Computed values

DFT-PBEsol predicts that a (001)-oriented YN surface in Fm-3m, No. 225 (film 12.1 angstroms in thickness) (remark: doubtful: it includes the strain energy of another functional's geometry) has a surface energy σ of 1.09 J/m^2. DFT-PBEsol gives InAlS3 in Cm a mean interatomic distance between indium and its 4 nearest neighbouring atoms of 2.503 angstrom. PBE+D3(BJ) predicts that a nanosheet of ordered W<sub>0.5</sub>Mo<sub>0.5</sub>S<sub>2</sub> in Cm, No. 8 (2L) has an energy of cleavage of 0.56 J/m^2. DFT-PBEsol predicts that ZrSiSe in P4/nmm, No. 129 has a mean atomic volume of 18.1 A^3/atom. In experiments on ZrSiSe (P4/nmm), the volume is 18.30 Å³/atom (diffraction). DFT-PBEsol gives the (110) surface of TlBi in F-43m (19.4 Å film) a calculated energy band gap of 0.00 eV. MACE-MPA-0 (machine-learned potential) gives the (110) surface of Fe2CoAu in Pmmm (8.5 Å film) a surface energy σ of 1.41 J/m^2. PET-OMat-S (machine-learned potential) predicts that a Se atom occupying a C lattice site in Hf<sub>4</sub>C<sub>3</sub>N in Pm-3m, No. 221 (1/12 substitution) has a substitutional energy of 2.32 eV. optB88-vdW gives a Zn atom occupying an In lattice site in ordered In<sub>0.5</sub>Ga<sub>0.5</sub>Te in R-3m, No. 166 (1/7 substitution) an electronic DOS in a window of about ±0.4 eV centered on the Fermi energy of 0.333 states/eV per atom. DFT (LDA) predicts that a (100)-oriented t-ZrO<sub>2</sub> surface (film 7.2 angstroms in thickness) (remark: doubtful: it includes the strain energy of another functional's geometry) has a surface energy σ of 1.35 J/m^2. As measured, ZrO2 (tetragonal, P42/nmc) has a mean surface energy of 0.9 J/m² (powder, nanostructure, surface enthalpy, nanocrystalline, area from XRD crystallite size, oxide melt solution calorimetry). PBE+D3(BJ) gives ordered GaTe<sub>0.5</sub>Se<sub>0.5</sub> in R3m, No. 160 a formation enthalpy of -0.42 eV atom⁻¹. DFT-PBEsol predicts that a (10-10)-oriented AuCuSn<sub>2</sub> surface in P-3m1, No. 164 (film 7.3 angstroms in thickness) has an average nearest-neighbour interatomic distance of 2.628 angstrom, a slab thickness between the outermost nuclei of 5.613 angstrom and a minimum interatomic distance of 2.611 angstrom. rev-vdW-DF2 predicts that P substituting for Se (next to 3 Pt) in HfPtSe4 in P-3m1 (1 in 16) has an electronic DOS in a window of about ±0.4 eV centered on the Fermi energy of 0.231 states/eV per atom. HSE06@PBE gives the (110) surface of stishovite (SiO<sub>2</sub>) in P4<sub>2</sub>/mnm, No. 136 (film 8.9 angstroms in thickness) an electron affinity of 3.50 eV. Measurements on SiO2 (amorphous) find an electron affinity of 0.9 eV (300 K, approximate). DFT-PBEsol predicts that Mg2Cr2P2BrCl in Cmm2 has a magnetic moment of 1.00 μB per atom. DFT-PBE predicts that zinc-blende GaBi has an electronic DOS in a window of about ±0.4 eV centered on the Fermi energy of 0.128 states/eV per atom. HSE03 predicts that a nanosheet of BN in Fmm2, No. 42 (4L) has an electron affinity of 1.60 eV. When BN (cubic, F-43m) is measured, the electron affinity is -0.3 eV.